{"compound": "La11Y12SbO48", "space_group": "Cm", "method": "HSE06", "computed energy band gap [eV]": 4.50}
{"compound": "Zr8MnGe7O32", "space_group": "C2", "method": "HSE06", "computed energy band gap [eV]": 2.99}
{"compound": "Zn12Mg3GeTe16", "space_group": "I-4m2", "method": "HSEsol", "computed energy band gap [eV]": 1.13}
{"compound": "AlZnON", "space_group": "Pna21", "method": "HSE06", "computed energy band gap [eV]": 3.60}
{"compound": "InGa3As4", "space_group": "P-43m", "method": "HSE06", "computed energy band gap [eV]": 0.92, "measured": "In0.25Ga0.75As (alloy, F-43m): band gap 1.18 eV (film, strained on GaAs, optical measurement)"}
{"compound": "ZnMgLi2", "space_group": "F-43m", "method": "r2SCAN", "computed energy band gap [eV]": 0.00}
{"compound": "MgLu2Te4", "space_group": "P2/m", "method": "r2SCAN+rVV10", "computed energy band gap [eV]": 0.86}
{"compound": "Sr2PdTiO6", "space_group": "R-3", "method": "HSE06", "computed energy band gap [eV]": 2.38}
{"compound": "ytterbium monoxide", "space_group": "Fm-3m", "method": "HSE06", "computed energy band gap [eV]": 0.55, "measured": "YbO (Fm-3m): band gap 0.25 eV (film, optical absorption)"}
{"compound": "scrutinyite-type tin dioxide", "method": "HSE06", "computed energy band gap [eV]": 3.13, "measured": "SnO2 (Pbcn): band gap 3.74 eV (film, optical transmission)"}
{"compound": "AlGa2Sb3", "space_group": "I-4m2", "method": "r2SCAN", "computed energy band gap [eV]": 0.78}
{"compound": "HfCa2O4", "space_group": "Pbam", "system": "start: r²SCAN", "method": "GW (G₀W₀@r2SCAN)", "computed energy band gap [eV]": 6.27}
{"compound": "ZrGa16La7O36", "space_group": "P1", "method": "HSE06", "computed energy band gap [eV]": 1.09}
{"compound": "Sb2POF13", "space_group": "P21/c", "method": "r2SCAN+rVV10", "computed energy band gap [eV]": 5.42}
{"compound": "Ag5YBa2S6", "space_group": "C2/m", "method": "r2SCAN+rVV10", "computed energy band gap [eV]": 1.56}
{"compound": "Dy3S2Cl5", "space_group": "Pnma", "method": "r2SCAN+rVV10", "remark": "4f levels left out", "computed energy band gap [eV]": 3.66}
{"compound": "chalcopyrite SnCdSb2", "method": "HSE06 with spin-orbit coupling", "computed energy band gap [eV]": 0.00}
{"compound": "La4Pt3Ga", "space_group": "Pmm2", "method": "r2SCAN", "computed energy band gap [eV]": 0.00}
{"compound": "In4Ba5Te4S7", "space_group": "Imm2", "method": "HSE06", "computed energy band gap [eV]": 2.04, "measured": "band gap 2.13 eV (optical absorption edge)"}
{"compound": "AlInCu2SeS3", "space_group": "P1", "method": "HSE06", "computed energy band gap [eV]": 1.93}
{"compound": "TaNbC2", "space_group": "R-3m", "method": "r2SCAN+rVV10", "computed energy band gap [eV]": 0.00}
{"compound": "CdAs4", "space_group": "P41212", "method": "r2SCAN+rVV10", "computed energy band gap [eV]": 0.65}
{"compound": "TeSe5", "space_group": "C2", "method": "G0W0 with spin-orbit coupling", "computed energy band gap [eV]": 1.33}
{"compound": "K2CaPbO4", "space_group": "P2/m", "method": "DD-r2SCANH with spin-orbit coupling", "computed energy band gap [eV]": 3.64}
{"compound": "Sb4Se3S3", "space_group": "Pmc21", "method": "an optimally tuned hybrid with spin-orbit coupling", "computed energy band gap [eV]": 1.36, "measured": "Sb4Se3S3 (alloy, Pnma): band gap 1.33 eV (nanostructure, optical absorption)"}
{"compound": "CO2", "space_group": "R-3c", "method": "an optimally tuned hybrid", "computed energy band gap [eV]": 11.71}
{"compound": "Y2O2(O2)", "space_group": "C2/m", "method": "r2SCAN", "computed energy band gap [eV]": 4.35}
{"compound": "Li2KPS4", "space_group": "I-42m", "method": "DD-r2SCANH", "computed energy band gap [eV]": 4.44}
{"compound": "Sc5Te2", "space_group": "C2/m", "method": "r2SCAN+rVV10", "computed energy band gap [eV]": 0.00}
{"compound": "potassium sodium hexafluorosilicate", "space_group": "Pnma", "method": "r2SCAN", "computed energy band gap [eV]": 8.25}
{"compound": "CdCa2As2", "space_group": "Cmc21", "method": "HSE06+D3", "computed energy band gap [eV]": 1.49, "measured": "band gap 1.0 eV (UV/vis absorption)"}
{"compound": "Hf5C4O", "space_group": "I4/m", "method": "r2SCAN", "computed energy band gap [eV]": 0.00}